formula	space group	case	measured	functional	remark	result
W2AuSe4	#227	-	-	DFT-PBEsol	-	ΔEf 0.10 eV atom⁻¹
Ca2Li5Al2	P4/mmm	-	-	DFT-r2SCAN	doubtful	mean density of states in a window of roughly ±0.2 eV centred on EF 0.478 states/eV per atom
In3Al2GaN5As	#8	-	-	DFT-PBEsol	-	cell volume per atom 14.6 Å³/atom
In6AlSb7	R3m	+0.75% uniaxial strain along [1-100]	-	DFT-r2SCAN	-	cell volume per atom 34.5 Å³/atom
C31H19N3	Cc	-1.5% biaxial strain in the (001) plane	unstrained C31H19N3 (Cc): volume = 10.31 Å³/atom (102 K, diffraction)	rVV10	-	cell volume per atom 9.9 Å³/atom
RuAgF6	#148	-2.4% uniaxial strain along [0001]	-	DFT-PBEsol	-	cell volume per atom 14.7 Å³/atom
Sc6TeO12	#148	at 12 GPa	-	DFT-r2SCAN	doubtful: two programs disagree under PBEsol	imaginary refractive index (193 nm) 0.770
wurtzite boron phosphide	-	+2.25% shear strain between [1-100] and [11-20]	unstrained BP (zincblende, F-43m): electron mass = 0.67 m_e (300 K)	GFN1-xTB (tight binding)	-	electron effective mass m* 0.56 mₑ